With PBEsol, we obtain for NiAs-type AlP (at 2 GPa) a lowest zone-center optical phonon frequency (negative if imaginary) of 198.8 cm⁻¹. Calculations on tetragonal Sc2LaCu (space group P4mm, #99) with PBEsol yield an average volume per atom of 23 Å³/atom. Calculations on monoclinic WTlOI2Br2 (space group C2/m, #12) with optB86b-vdW yield a DOS near E_F (about ±0.4 eV) of 0.566 states/eV per atom. With PET-OMAD-S (machine-learned potential), we obtain for tetragonal Mg2AuAg (space group P4/mmm, #123) (remark: without LO-TO splitting) a highest-frequency Γ mode without LO–TO splitting of 262 cm⁻¹. Calculations on rhombohedral ZnHg3SeTe3 (space group R3m, #160) with PBEsol yield a lowest zone-center optical phonon frequency (negative if imaginary) of 17.76 cm⁻¹. With r2SCAN, we obtain for zinc-blende CdSe (space group F-43m) (-1.5% uniaxial strain along [110]) an average volume per atom of 29 Å³/atom. Measurements on unstrained CdSe (P63mc) find a volume of 28.05 Å³/atom (diffraction). Calculations on rhombohedral Ir4As4Se3S (space group R3, #146) with r2SCAN yield an average volume per atom of 17 Å³/atom. Calculations on monoclinic Fr2CsHF2 (space group C2/m, #12) with PBEsol yield a static dielectric constant ε_0 of 11. With PBEsol, we obtain for Na2Zn2PAs (space group P-6m2) an average volume per atom of 21 Å³/atom. Calculations on trigonal Ca2MgSe3 (space group P-3m1, #164) with r2SCAN yield a compression modulus of 56 GPa. Calculations on tetragonal MnFe2Co3 (space group P4/mmm, #123) ((110)-plane biaxial strain: +2.4%, cell clamped out of plane) with PBEsol yield a net spin moment of 2.3 μ_B/atom. With PBEsol, we obtain for trigonal Zr2NbVN4 (space group P3m1, #156) a formation energy from the elements of -1.5 eV/atom. Calculations on YInS2 (space group P63/mmc) with HSE06 yield a calculated E_g of 1.5 eV. With PBEsol, we obtain for orthorhombic Mg7HgO8 (space group Pmmm, #47) a static dielectric constant ε_0 of 15. With SevenNet-0 (machine-learned potential), we obtain for LaMn2O6 (space group P-31m) a C44 of 42.52 GPa, a Poisson's ratio (Voigt–Reuss–Hill average) of 0.339, a longitudinal wave velocity of the polycrystalline aggregate of 5.938 km s⁻¹, a speed of sound (shear waves, polycrystal) of 2.934 km s⁻¹ and a Debye temperature (elastic) of 421.2 K. Calculations on Ge2As2Te5 (space group P-3m1) (-0.8% biaxial strain in the (10-10) plane) with rVV10 (remark: without LO-TO splitting) yield a highest-frequency Γ mode without LO–TO splitting of 177 cm⁻¹. Calculations on cubic La3SnP4 (space group Pm-3m, #221) with HSE06 (remark: doubtful: it includes the strain energy of another functional's geometry) yield a mixing enthalpy with respect to Fm-3m SnP and Fm-3m LaP of 104.8 meV per atom. Calculations on trigonal CaMg2Sb2 (space group P-3m1, #164) ((0001)-plane biaxial strain: +3%, cell clamped out of plane) with PET-OMat-S (machine-learned potential) yield an E_strained − E_unstrained of 15.95 meV per atom and an avg. in-plane stress (+ = tension) of 2.749 GPa. With HSE06, we obtain for VTaGe4 (space group C2/m) (at 5 GPa) a DOS near E_F (about ±0.2 eV) of 0.273 states/eV per atom. With r2SCAN, we obtain for monoclinic Mg2Si2AsP3 (space group C2, #5) a formation energy from the elements of -0.5 eV/atom. Calculations on ZrSSe (space group P3m1) (at 3 GPa) with r2SCAN+D3(BJ) yield a volume change of -6.922 %. Calculations on tetragonal BeCdSi2As4 (space group I-4, #82) with PET-MAD-S 1.6+D3(BJ) (machine-learned potential) yield an average volume per atom of 21 Å³/atom. With PBEsol, we obtain for monoclinic HfTaTiSi6 (space group P2, #3) a DOS near E_F (about ±0.2 eV) of 0.280 states/eV per atom, a G_Hill of 133.4 GPa, a VRH Young's modulus of 315.4 GPa, a Poisson's ratio (Voigt–Reuss–Hill average) of 0.183, a longitudinal wave velocity of the polycrystalline aggregate of 6.873 km s⁻¹ and a speed of sound (shear waves, polycrystal) of 4.283 km s⁻¹. With HSE06, we obtain for cubic KLiGeCl6 (space group F-43m, #216) a theoretical density of 2.393 g/cm³, a mean NN distance of 2.547 Å, a cell parameter a of 9.725 Å and a mean bond length between the Li site and its 12 nearest neighbours of 3.441 Å. With LDA, we obtain for Sc3TaO (space group Pm-3m) a lowest zone-center optical phonon frequency (negative if imaginary) of 123.8 cm⁻¹. Calculations on Sr6S5Se (space group C2/m) (+1.5% biaxial strain in the (001) plane) with PBEsol yield a lowest zone-center optical phonon frequency (negative if imaginary) of 93.40 cm⁻¹. With HSE06, we obtain for Zr3MoPd2Si3 (space group Amm2) a formation energy from the elements of -1.0 eV/atom. With vdW-DF-cx, we obtain for Cs2ThSnS4 (space group P2/m) (remark: doubtful) a hole effective mass (harmonic mean over directions) of 0.483 m₀. With vdW-DF3-opt1, we obtain for tetragonal KNaZnTe2 (space group I-4m2, #119) an effective mass of electrons of 0.14 m₀. Calculations on cubic Mg2SiO4 (space group Fd-3m, #227) with AM05 yield an average volume per atom of 9 Å³/atom. When Mg2SiO4 (Fd-3m) is measured, the volume is 9.36 Å³/atom (diffraction). With TM, we obtain for cubic MgHfPtZn (space group F-43m, #216) a DOS near E_F (about ±0.2 eV) of 0.441 states/eV per atom and a mean Fermi speed of 4.250 10⁵ m/s. With PBEsol, we obtain for trigonal MgCd3S3Se (space group P3m1, #156) a lowest zone-center optical phonon frequency (negative if imaginary) of 31.29 cm⁻¹.